Simulation summary

When NiAgCu3 (Cm, #8) is calculated with mBEEF, the magnetic moment per atom is 0.09 Bohr magnetons per atom.
We ran r2SCAN+rVV10 on a Hf atom occupying a Cu lattice site in Cu2CdSiS4 (Pmn21, #31) (1 in every 8 substituted) and found that its total magnetic moment per cell is 1 μB and its maximum local spin moment is 0.387 μB.
When Sc4CN (C2/m, #12) is calculated with PBEsol, the cell volume per atom is 16.3 Å³/atom.
When a neutral Sb vacancy defect (site 3 of 3) in Ga6AlAs4Sb3 (Cm, #8) (supercell of 42 atoms) is calculated with HSE06 (remark: doubtful), the total magnetic moment per cell is 1 μB.
When ScRuIn (110) (I4mm, #107) (4.7 Å thin film) is calculated with vdW-DF3-opt1, the calculated VBM–CBM gap is 0.00 eV.
We ran rev-vdW-DF2 on In5S7 (C2/m) (remark: doubtful: it includes the strain energy of another functional's geometry) and found that its formation energy is -0.60 eV per atom.
We ran r²SCAN on a Hf atom occupying a Zn lattice site in zinc telluride (25% Hf doping) and found that its calculated largest energy gap near the Fermi level is 1.353 eV and its calculated ε(lowest unoccupied) − ε(highest occupied) is 0.000 eV. In experiments on undoped ZnTe (F-43m), the band gap is 2.39 eV (2 K).
When neutral antisite In on the Nb sublattice in Nb2In (I4/mmm, #139) (supercell of 27 atoms) is calculated with HSE06, the density of electronic states g(E) within roughly 0.4 eV on either side of the Fermi level is 0.530 states/eV per atom.
When Ti4TaAl5 (P4/mmm, #123) is calculated with HSE06 (remark: doubtful: it includes the strain energy of another functional's geometry), the formation energy is -0.42 eV per atom.
We ran r2SCAN+D3(BJ) on a neutral Ge vacancy defect (site 1 of 2) in Ge3SiC4 (P-6m2, #187) (32-atom supercell, referenced to the pure elements) and found that its E_f is 7.11 eV.
When Bi substituting for Te in CuZn2GaTe4 (I-42m) (1 in 16) is calculated with PBEsol+D3(BJ) (remark: doubtful: it includes the strain energy of another functional's geometry), the energy of substitution is 1.46 eV.
When the (010) surface of Cs4PtO4 (C2/m) (6.6 Å film) is calculated with LDA (remark: doubtful: it includes the strain energy of another functional's geometry), the surface energy γ is 0.50 J/m2.
We ran HSE06 on an As atom occupying a S lattice site (site 2 of 2) in YAgS2 (P212121, #19) (1 in every 16 substituted) (remark: doubtful: it includes the strain energy of another functional's geometry) and found that its energy of substitution is 2.71 eV.
When MoZnInF6 (11-20) (P312, #149) (11.0 Å thin film) is calculated with r²SCAN, the surface energy γ is 0.53 J/m2.
We ran MS1 on SnSi6C2Ge5 (P1, #1) and found that its density of electronic states g(E) within roughly 0.4 eV on either side of the Fermi level is 0.082 states/eV per atom.
When RhNi2Al4 (C2/m, #12) is calculated with r2SCAN-L, the density of electronic states g(E) within roughly 0.4 eV on either side of the Fermi level is 0.238 states/eV per atom.